| Crystal | Symmetry | System | observed | Functional | Remark | Result |
|---|---|---|---|---|---|---|
| monoclinic Y$_{2}$Se$_{3}$Br | C2/m | - | - | DFT (r2SCAN) | or more | heaviest principal electron mass 50 m₀; hole effective mass in the heaviest direction 50 m₀ |
| rhombohedral MgCd$_{2}$TeO$_{6}$ | R3 | - | - | hybrid DFT (HSE06) | - | calculated band-gap energy 3.16 eV |
| tetragonal HgIn$_{2}$S$_{4}$ | I$\bar{4}$ | - | - | hybrid DFT (HSE06) | - | E$_{f}$ -0.57 eV atom⁻¹ |
| NaGaO2 | Pna21 | - | volume = 13.12 Å³/atom (diffraction) | DFT (r2SCAN) | - | V/N 13.1 Å³ per atom |
| ZrBrCl2 | Cmcm | - | - | r2SCAN, for the best-conducting or the mean polarisation | - | ħω at interband Im ε = 1 (best-conducting or mean polarization) 0.41 eV; lowest plasmon excitation energy (polarization-averaged or polarized along the best-conducting direction) 2.21 eV |
| Tl2SiS3 | P-1 | - | band gap = 2.6 eV | hybrid DFT (HSE06) | - | calculated band-gap energy 2.82 eV |
| hexagonal Er$_{3}$CuSiS$_{7}$ | P6$_{3}$ | - | - | DFT (r2SCAN) | - | V/N 19.6 Å³ per atom |
| tetragonal CaLa$_{2}$Sn | P4/mmm | - | - | DFT (r2SCAN) | - | V/N 32.1 Å³ per atom |
| cubic Y$_{3}$ZnCl$_{3}$ | Pm$\bar{3}$m | - | - | DFT (PBEsol) | - | E$_{f}$ -1.49 eV atom⁻¹ |
| tetragonal Ni$_{2}$BeP$_{2}$ | I4/mmm | - | - | DFT (r2SCAN) | - | mass density 5.07 g/cc; cohesive energy per atom 4.03 eV atom⁻¹; electronic density of states at the Fermi level N(E$_{F}$) 0.379 per eV per atom |
| rhombohedral Co$_{3}$CrO$_{4}$(OH)$_{4}$ | R3m | - | - | r2SCAN+rVV10 | - | max. atomic moment 2.35 μB; saturation magnetization 0.00 T; magnetic energy difference ΔE = E$_{other}$ − E$_{FM}$ (lowest-energy other order) -2 meV per magnetic atom |
| cubic PtSnSe | P2$_{1}$3 | - | - | DFT (r2SCAN) | - | mass density 10.34 g/cc; energy above the convex hull of competing phases 7 meV atom⁻¹; cohesive energy per atom 4.46 eV atom⁻¹ |
| tetragonal CsTaWO$_{6}$ | P4$_{1}$ | - | - | DFT (r2SCAN) | - | mass density 7.01 g/cc; energy above the convex hull of competing phases -40 meV atom⁻¹; cohesive energy per atom 6.47 eV atom⁻¹ |
| cubic Na$_{2}$Pb$_{2}$O$_{3}$ | I2$_{1}$3 | - | - | DFT (r2SCAN) | - | m*$_{DOS}$,e 1.43 m₀; effective electron mass m$_{n}$* in the direction of lowest mass 0.39 m₀; heaviest principal electron mass 0.39 m₀; CB to CB+1 separation ΔE at the CBM k-point 1.00 eV; valence-band DOS effective mass 0.22 m₀; effective hole mass m$_{h}$* along the direction of smallest mass 0.23 m₀ |
| orthorhombic DyOsB$_{2}$ | Pnma | - | - | DFT (r2SCAN) | - | mass density 12.56 g/cc; energy above the convex hull of competing phases -6 meV atom⁻¹; electronic density of states at the Fermi level N(E$_{F}$) 0.37 per eV per atom |
| monoclinic CsTlTi$_{2}$O$_{5}$ | Cm | - | - | DFT (r2SCAN) | - | energy above the convex hull of competing phases 28 meV atom⁻¹ |
| hexagonal SrNiO$_{3}$ | - | - | - | r2SCAN+U+rVV10 | - | E$_{f}$ -1.86 eV atom⁻¹ |
| cubic NiAs$_{2}$ | - | - | - | DFT (r2SCAN) | - | net spin moment 0.00 μB/atom |
| tetragonal Ho$_{2}$AlGe$_{2}$ | P4/mbm | - | - | DFT (PBEsol) | - | direction-averaged CLTE (PBEsol, full QHA, T = 300 K) 15.7 10⁻⁶/K; proportion of the expansion from γ > 0 modes offset by γ < 0 modes at 300 K in PBEsol 0.0 % |
| double perovskite Cs$_{2}$NaBiCl$_{6}$ | - | - | - | hybrid DFT (HSE06) | - | calculated min. direct gap 4.87 eV |
| HgPd2Te3 | P-3m1 | - | - | r2SCAN+rVV10 | - | mass density 9.00 g/cc; energy above the convex hull of competing phases -31 meV atom⁻¹; cohesive energy per atom 3.20 eV atom⁻¹; electronic density of states at the Fermi level N(E$_{F}$) 0.22 per eV per atom |
| hexagonal Nb$_{4}$ZnGaC$_{2}$ | P$\bar{6}$m2 | - | - | DFT (r2SCAN) | - | r2SCAN electron-phonon resistivity at 300 K in the lowest-resistivity direction 31.44 μΩ-cm |
| Hf2PdSb3 | P-4m2 | - | - | DFT (r2SCAN) | - | r2SCAN electron-phonon resistivity at 300 K in the lowest-resistivity direction 30.34 μΩ-cm |
| Ca2ZnAl3 | R-3m | wavelength: 555, thickness: 10 | - | DFT (PBEsol) | - | lowest plasma energy ħω_p over all polarisations 5.62 eV; second-largest principal plasma energy ħω_p as a fraction of the largest 1; reflectance (555 nm) 63 %; −ε$_{1}$/ε$_{2}$ at 555 nm 0.54; CIELAB L* 83; a* (CIE 1976 L*a*b*) -4 |
| monoclinic HgHfS$_{3}$ | C2/m | - | - | r2SCAN, of the electrons alone | - | birefringence δ 0.913; index of refraction 2.824 |
| orthorhombic ReAlSi | Ibam | - | - | r2SCAN+rVV10 | - | electron effective mass m* 0.54 m₀ |
| zincblende BeTe | - | - | band gap = 2.7 eV (zincblende) | DD-RSH-CAM with spin-orbit coupling | - | calculated band-gap energy 2.64 eV |
| tetragonal Sr$_{2}$Sb | I4/mmm | - | - | r2SCAN+rVV10 | - | E$_{f}$ -1.05 eV atom⁻¹ |
| Cs2ZrI2Cl4 | I4/mmm | - | - | r2SCAN+rVV10 | - | E$_{f}$ -2.08 eV atom⁻¹ |
| trigonal CaMg$_{2}$N$_{2}$ | P$\bar{3}$m1 | - | - | hybrid DFT (HSE06) | - | E$_{f}$ -0.82 eV atom⁻¹ |
| ZrMoO2(PO4)2 | P4/n | - | - | r2SCAN+rVV10 | - | calculated min. direct gap 2.44 eV |
| tetragonal Ca$_{2}$NiIrN$_{2}$ | P4$_{2}$/mnm | - | - | r2SCAN+rVV10, from the optical spectrum | - | plasma frequency ω$_{p}$ of the free electrons 4.36 eV |